Crystal, Symmetry, System, Method, Remark, Result, measured
Mg3Y3AuSi2, P-62m, -, DFT-HSE06, -, average DOS within approximately ±0.2 eV of the Fermi level 0.153 states/eV per atom, -
triclinic CrWZr₁₀, P1̄, +1.6% biaxial strain parallel to (001), DFT-r2SCAN, -, average DOS within approximately ±0.4 eV of the Fermi level 1.285 states/eV per atom; strain-induced change in total energy 5.538 meV/atom; direction-averaged in-plane stress σip (positive for tension) 2.372 GPa, -
monoclinic PbPd₈Sn₃, Pm, "ε_[100] = -1%, uniaxial", DFT-PBEsol, -, calculated electronic band gap 0.00 eV, -
tetragonal FeO₆Pb₂Ta, P4/mmm, "(110)-plane biaxial strain: -3.6%, cell clamped out of plane", DFT-r2SCAN, not the ground state, mean nearest-neighbour (NN) spacing 2.079 Å; minimum first-shell coordination distance d_min of Fe 1.957 Å; longest Fe–X distance (X = first-shell neighbor) 1.969 Å, -
trigonal CuMg₂, P3̄m1, -, PET-OMat-S (machine-learned potential), -, volume per atom 18.5 Å^3/atom, CuMg2 (Fddd): volume = 18.22 Å³/atom (diffraction)
rhombohedral BaLi₄P₂, R3̄m, -, DFT (LDA), -, electron effective mass m* 0.41 m₀, -
cubic GeMnRhTi, F4̄3m, -, PET-OMat-S+D3(BJ) (machine-learned potential), -, polycrystalline shear modulus in the Voigt-Reuss-Hill approximation 116.0 GPa; Young's modulus E in the Hill approximation 295.2 GPa; elastic stiffness coefficient c11 374.4 GPa; elastic stiffness coefficient c12 137.6 GPa; elastic stiffness coefficient c44 114.4 GPa; Poisson's ratio (Hill) 0.273, -
rhombohedral As₇In₈Sb, R3, -, MACE-MPA-0+D3(BJ) (machine-learned potential), -, E_form -0.10 eV per atom, -
rhombohedral BiFeO₃, R3̄c, -, DFT-r2SCAN, -, mass density 8.635 g/cc; mean nearest-neighbour (NN) spacing 2.078 Å; length of lattice vector a 5.604 Å; lattice constant c 13.27 Å; average of the 3 shortest interatomic distances from the Bi site 2.317 Å, "BiFeO3 (R3c): density = 8.31 g/cm³ (polycrystal, pycnometer)"
tetragonal AlFe₃, I4/mmm, -2% biaxial strain parallel to (001), SevenNet-l3i5 (machine-learned potential), -, strain-induced change in total energy 2.513 meV/atom; direction-averaged in-plane stress σip (positive for tension) -1.311 GPa, -
orthorhombic S₃Sn₄Te, Cmmm, -, PET-MAD-S 1.6 (machine-learned potential), -, E_form -0.35 eV per atom, -
rhombohedral Se₃TeV₂, R3m, -, r²SCAN+rVV10, -, K0 42 GPa, -